orthorhombic CaGaSn in Pnma, no. 62 by r²SCAN, from the optical spectrum -> intraband plasma frequency 3.72 eV
cubic LiMgHgCd in F-43m, no. 216 by r²SCAN, from the optical spectrum -> intraband plasma frequency 7.23 eV
tetragonal CaBiI in I4/mmm, no. 139 by r²SCAN, from the optical spectrum -> intraband plasma frequency 4.44 eV
hexagonal Mg5Hg3Sb in P63/mcm, no. 193 by r²SCAN, from the optical spectrum -> intraband plasma frequency 4.83 eV
trigonal PdTe2 in P-3m1, no. 164 by r²SCAN, from the optical spectrum -> intraband plasma frequency 5.64 eV [observed: plasma energy 4.5 eV (roughly, in the basal plane, at a low temperature, from the optical conductivity's spectral weight, on a single crystal)]
tetragonal Sr2Bi2IBr in P4/nmm, no. 129 by r²SCAN, from the optical spectrum -> intraband plasma frequency 5.14 eV
trigonal PbZrCl2 in P-3m1, no. 164 by r²SCAN+rVV10, from the optical spectrum -> intraband plasma frequency 4.93 eV
Mg2PtP in P63/mmc, wavelength: 633, thickness: 10 by PBEsol, from the optical spectrum -> intraband plasma frequency 4.35 eV
orthorhombic Pt2GaAl3 in Immm, no. 71 by r²SCAN+rVV10, from the optical spectrum -> intraband plasma frequency 6.53 eV
AlB2-type YB2 by r²SCAN+rVV10, from the optical spectrum -> intraband plasma frequency 5.23 eV
orthorhombic Ba2PtBi2 in Immm, no. 71, wavelength: 633, thickness: 10 by PBEsol, from the optical spectrum -> intraband plasma frequency 1.88 eV
LiHfSe2 in P-3m1 by r²SCAN+rVV10, from the optical spectrum -> intraband plasma frequency 4.33 eV